γ-Co2SiO4 by DFT-PBE -> cell volume per atom 9.7 A^3/atom [measured: Co2SiO4 (Pnma): volume 10.51 Å³/atom (55 K, diffraction)]
ZrTiS4 [P-3m1] by PBE+D3(BJ) -> cell volume per atom 19.9 A^3/atom
Cu2ZnSnO4 [#99], at 4.5 GPa by r2SCAN+D3(BJ) -> cell volume per atom 12.5 A^3/atom
Sc2LaAlO6 [R3], at 6 GPa by MACE-MPA-0 (machine-learned potential) -> cell volume per atom 11.8 A^3/atom
GeSi2O6 [#5] by DFT-PBE -> cell volume per atom 13.7 A^3/atom
NaAg2 [Fd-3m] by DFT (r2SCAN) -> cell volume per atom 20.7 A^3/atom [measured: volume 20.72 Å³/atom (diffraction)]
rhombohedral Al4C3, -3% biaxial strain parallel to (0001) by DFT (r2SCAN) -> cell volume per atom 10.8 A^3/atom [measured: unstrained Al4C3 (R-3m): volume 11.42 Å³/atom (diffraction)]
ilmenite-type NaNbO3 [#148] by SevenNet-0 (machine-learned potential) -> cell volume per atom 13.5 A^3/atom [measured: volume 12.83 Å³/atom (diffraction)]
Al2TaSbO8 [#3] by DFT-PBEsol -> cell volume per atom 10.0 A^3/atom
ZrGe2SiO8 [C2], C2 order with 100% unlike pairs by rigid-ion Morse (force field) -> cell volume per atom 19.4 A^3/atom
In2PAs [#115], uniaxial strain ε = +1.5% along [001] by PET-OMAD-S (machine-learned potential) -> cell volume per atom 26.9 A^3/atom
Si2GeSn [#115], -2.4% biaxial strain parallel to (001) by DFT-PBE -> cell volume per atom 24.3 A^3/atom
Ce4AuCdCu2 [#47] by SevenNet-0 (machine-learned potential) -> cell volume per atom 23.0 A^3/atom
In2Ga3P5 [R3m] by MACE-MPA-0 (machine-learned potential) -> cell volume per atom 23.2 A^3/atom
CrS2 [#227], -3% biaxial strain parallel to (001) by DFT-PBEsol -> cell volume per atom 16.2 A^3/atom
BaSnTi2O6 [#123] by SevenNet-l3i5 (machine-learned potential) -> cell volume per atom 12.8 A^3/atom
CoNiSi2 [Pmn21], +1% biaxial strain in the (001) plane by GFN1-xTB (tight binding) -> cell volume per atom 12.9 A^3/atom
InGaAlN3 [#156] by DFT-PBEsol -> cell volume per atom 12.4 A^3/atom
MgZnSe2 [#186], +3.6% biaxial strain parallel to (0001) by PBE+D3 -> cell volume per atom 25.3 A^3/atom
Au [Fm-3m] by AM05 -> cell volume per atom 17.2 A^3/atom [measured: volume 16.88 Å³/atom (293 K, diffraction)]
HfSe2 [#137], at 2 GPa by DFT-PBEsol -> cell volume per atom 22.4 A^3/atom
Ta2Nb2CN3 [#139] by DFT (r2SCAN) -> cell volume per atom 10.8 A^3/atom
herzenbergite (SnS), uniaxial strain ε = +0.5% along [001] by rev-vdW-DF2 -> cell volume per atom 24.7 A^3/atom [measured: unstrained SnS (Pnma): volume 24.19 Å³/atom (diffraction)]
HfVO4 [#119], starting from the F222 structure by CHGNet 0.3.0 (machine-learned potential) -> cell volume per atom 12.9 A^3/atom